Simulation summary

At the r2SCAN+D3(BJ) level, a V_Fr[0] center in InFrO2 (I-42d, #122) (32-atom supercell, elemental reference states) (remark: doubtful: it includes the strain energy of another functional's geometry) shows an E_f of 4.09 eV. According to DFT-r2SCAN, the (110) surface of Ti4Fe5Al (P4/mmm) (8.2 Å film) (remark: doubtful) has a magnetic moment of 0.54 μ_B/atom. At the DFT-r2SCAN level, a Mo_Pd center (site 3 of 3) in vysotskite (PdS) (1/16 substitution) shows a theoretical occupied-unoccupied gap of 0.000 eV. At the r2SCAN+D3(BJ)-ATM level, an atomically thin sheet of TiZrHf3Se10 shows an ionization potential (IP) of 5.79 eV. According to r2SCAN0, Co3Si7 (Im-3m) has a theoretical largest eigenvalue gap in the neighborhood of the Fermi level of 1.255 eV and a theoretical occupied-unoccupied gap of 1.255 eV. At the r2SCAN+rVV10 level, a Pd_Cu center in CuAuRh2Sc4 (R-3m, #166) (1/4 substitution) shows a ΔE_sub of -1.23 eV. According to DFT-r2SCAN, the (100) face of K2NiF4-type RuSr2O4 (9.6 Å thick film) has a mean NN distance of 2.116 Å, a z_max − z_min of the slab's atomic positions of 8.004 Å and a shortest interatomic distance of 1.872 Å. According to HSE12, the (101) face of CuAg9 (P4/m, #83) (6.8 Å thick film) (remark: doubtful) has a work function φ of 4.01 eV. According to DFT (LDA), a V_Zn[0] center in ZnAg4Mg5 (P4/mmm, #123) (40-atom supercell, elemental reference states) (remark: doubtful: it includes the strain energy of another functional's geometry) has an E_f of 0.36 eV. According to DFT-HSE06, the (100) face of AlPt5 (C2/m, #12) (11.5 Å thick film) has a theoretical band gap of 0.00 eV. At the PET-OMAD-S (machine-learned potential) level, the (110) face of Sn3ZnMg4 (P4/mmm, #123) (4.5 Å thick film) shows an E_surf of 0.59 J/m^2. At the DFT-r2SCAN level, K3VO4 (I-42m) shows a cell volume per atom of 20.1 Å³ per atom. Experimentally, it has a volume of 17.82 Å³/atom (diffraction). According to OFR2, a V_Co[0] center (site 1 of 4) in NiCo4WSi9 (R3m, #160) (45-atom supercell, elemental reference states) (remark: doubtful: it includes the strain energy of another functional's geometry) has an E_f of 2.65 eV. According to EAM (force field), Al2AgCo (I-4m2, #119) (remark: doubtful: it relaxed to a cell whose proportions differ from the given one's by over 8%) has a softest optical mode frequency at q = 0 (negative if unstable) of 148.5 1/cm. At the DFT-r2SCAN level, a Ta_Nb center in Cr3Nb3C (Fd-3m, #227) (1/12 substitution) (remark: doubtful: the average over energy may be far from the value at the Fermi level itself, and can even change the other way) shows a near-Fermi-level density of states (DOS, window half-width ≈ 0.4 eV) of 0.674 states/eV per atom. At the MS0 level, a Hf_Zr center (site 1 of 2) in Co3ZrB2 (R-3m, #166) (1/6 substitution) shows a near-Fermi-level density of states (DOS, window half-width ≈ 0.4 eV) of 0.470 states/eV per atom.